Computed values

rhombohedral AlB6Zr2 (R-3m, no. 166) / LAK / cell volume per atom: 10 A^3/atom
orthorhombic Al2Ru (Fddd, no. 70) / GGA-PBEsol / cell volume per atom: 14 A^3/atom
orthorhombic Ag7Cu (Fmmm, no. 69) / LDA / cell volume per atom: 15 A^3/atom
Sc2AgGa (Fm-3m) / LDA / cell volume per atom: 18 A^3/atom
tetragonal Rh4Ta3V (I4/mmm, no. 139) / GGA-PBEsol / cell volume per atom: 15 A^3/atom
rhombohedral CRhV2 (R-3m, no. 166) / PET-OMat-S (machine-learned potential) / cell volume per atom: 12 A^3/atom
rhombohedral MgTe (magnesium telluride) (R-3m, no. 166), uniaxially strained by +1% along [11-20] / HSE06+D3 / cell volume per atom: 33 A^3/atom; vs observed: unstrained MgTe (P63mc): volume 33.00 Å³/atom (diffraction)
scheelite-type ScVO4 (I41/a) / r²SCAN / cell volume per atom: 10 A^3/atom; vs observed: ScVO4 (I41/amd): volume 11.79 Å³/atom (296 K, diffraction)
Al2NP (R3m), -1.2% biaxial strain in the (0001) plane / rev-vdW-DF2 / cell volume per atom: 15 A^3/atom
tetragonal SiTaZr (P4/nmm, no. 129) / r2SCAN+SOC / cell volume per atom: 18 A^3/atom
alpha-Al4C4Si, uniaxially strained by +1.5% along [11-20] / r2SCAN+D3(BJ)-ATM / cell volume per atom: 11 A^3/atom; vs observed: unstrained Al4C4Si (P63mc): volume 11.20 Å³/atom (298 K, diffraction)
chalcopyrite AgInSe2 (I-42d) / LDA / cell volume per atom: 27 A^3/atom; vs observed: volume 27.27 Å³/atom (diffraction)
hexagonal CGaW2 (P63/mmc, no. 194), pressure: 6 GPa / HSE12 / cell volume per atom: 13 A^3/atom
Sr2Ca2Bi2S (I4/mmm) / PET-MAD-S 1.6 (machine-learned potential) / cell volume per atom: 34 A^3/atom
orthorhombic Ga2LaMgPd (F222, no. 22) / r2SCAN+SOC / cell volume per atom: 21 A^3/atom
monoclinic Al3As2InSb2 (Cm, no. 8) / SCAN0 / cell volume per atom: 27 A^3/atom